Calculated properties

formula  symmetry  case  functional  remark  result  observed
Ir3PtGe2Si2  Pm, no. 6  -  PW91  -  volume 15.6 Å³ per atom  -
FeNi  -  (001) film, ~9 Å thick ({10-10} of the parent hexagonal lattice)  LDA (VWN)  -  net moment 1.64 μB per atom  -
cubic perovskite H3MgRb  -  potassium dopant on a rubidium site, 1 in 8  PBEsol  -  lattice constant a 4.055 Å; mean distance from the doped site to its 12 nearest neighbours 2.846 Å; change in volume per atom -0.801 %  -
α-MoSi2(001) surface  -  11.7 Å slab  PBEsol  -  work function 4.49 eV  MoSi2 (I4/mmm): work function = 4.73 eV
La3SiI5(100) surface  P-1, no. 2  7.8 Å slab  PBEsol+D3  doubtful: it includes the strain energy of another functional's geometry  surface energy 0.38 J/m²  -
NaK4Cl5(100) surface  C2/m, no. 12  12.8 Å slab  PBE  -  electron affinity 1.10 eV  -
Pb2SSe(110) surface  P4/mmm, no. 123  6.0 Å slab  r2SCAN  -  surface energy 0.15 J/m²  -
PI3  R-3, no. 148  neutral interstitial F (F_i), supercell of 32 atoms  r2SCAN+rVV10  -  net spin moment of the cell 1 μB; largest spin moment on one atom 0.162 μB  -
GaN(10-10) surface  -  11.2 Å slab  GLLB-SC  -  computed smallest direct gap 2.852 eV  bulk GaN (P63mc): band gap = 3.44 eV (direct)
P-AuBr  -  -  PBE+D3(BJ)  -  mean electron mass 0.72 electron masses  -
La2C3  I-43d  neutral C vacancy, 40-atom cell  r2SCAN  -  density of states within about 0.4 eV of the Fermi level 0.514 states/eV per atom  -
beta-cristobalite SiO2  I-42d  H substituting for O, 1 in 16  r2SCAN  -  lattice constant a 5.106 Å; lattice constant c 7.369 Å; mean distance from the doped site to its 2 nearest neighbours 1.764 Å; change in volume per atom 6.420 %  -
Cd3MgSe2Te2(11-20) surface  P3m1, no. 156  11.3 Å slab  PBEsol  -  electron affinity 4.13 eV  -
Ge3Si3N8  P-6, no. 174  neutral interstitial N (N_i), supercell of 28 atoms  r2SCAN  -  net spin moment of the cell 1 μB; largest spin moment on one atom 0.364 μB  -
wurtzite AlSb  P63mc, no. 186  -  r2SCAN  -  computed band gap 1.39 eV  AlSb (phase not stated): band gap = 1.65 eV (77 K, indirect)
Sb4Se3Te3  P-1, no. 2  -  PBEsol  -  lattice constant a 4.139 Å; lattice constant b 7.122 Å; lattice constant c 10.21 Å  -
NiCoSi4(101) surface  P4/mmm, no. 123  9.2 Å slab  LDA  -  surface energy 1.63 J/m²  -
HfTiGeSi3  C2  (100) surface, 6.4 Å film  LDA  -  mean distance to the nearest neighbour 2.539 Å; distance between the film's outermost nuclei 4.559 Å; shortest distance between two atoms 2.491 Å  -
Cs2SeBr6(111) surface  Fm-3m, no. 225  12.3 Å slab  LDA  -  electron affinity 4.48 eV  -
PtTi2Ba4O10  Cmce, no. 64  neutral interstitial Li (Li_i), supercell size: 34 atoms, reference: pure elements  r2SCAN+rVV10  doubtful: it includes the strain energy of another functional's geometry  defect formation energy -0.14 eV  -
In2PN  P-4m2  -  PET-MAD-S 1.6 (machine-learned potential)  -  shear modulus (Hill average) 36.21 GPa; Young's modulus (Hill average) 95.96 GPa; energy of mixing from InP and InN in the F-43m structure 142.9 meV/atom; Poisson's ratio (Hill average) 0.325; longitudinal speed of sound in a polycrystal 4.971 km/s; transverse speed of sound in a polycrystal 2.530 km/s  -
AlNb2C MAX phase  -  -  r2SCAN  -  lattice constant a 3.103 Å; lattice constant c 13.95 Å  a = 3.1, c = 13.8 Å (MAX phase)
rock salt HfN  -  -  LDA  -  density of states within about 0.4 eV of the Fermi level 0.289 states/eV per atom; shear modulus (Hill average) 181.9 GPa; Young's modulus (Hill average) 456.5 GPa; elastic constant C11 709.3 GPa; elastic constant C12 111.0 GPa; elastic constant C44 128.8 GPa  shear modulus = 174 GPa (rock salt), Young's modulus = 498 GPa (rock salt, orientation average from single-crystal elastic constants), C11 = 679 GPa (295 K, neutron scattering), C12 = 119 GPa (rock salt), C44 = 150 GPa (295 K, neutron scattering)
Au2RbCs5Ge8  Pm, no. 6  -  PBEsol  -  density 5.182 g/cm³; mean distance to the nearest neighbour 2.929 Å; lattice constant a 6.105 Å; lattice constant b 7.086 Å; lattice constant c 12.78 Å; β of the conventional cell 90.55 °  -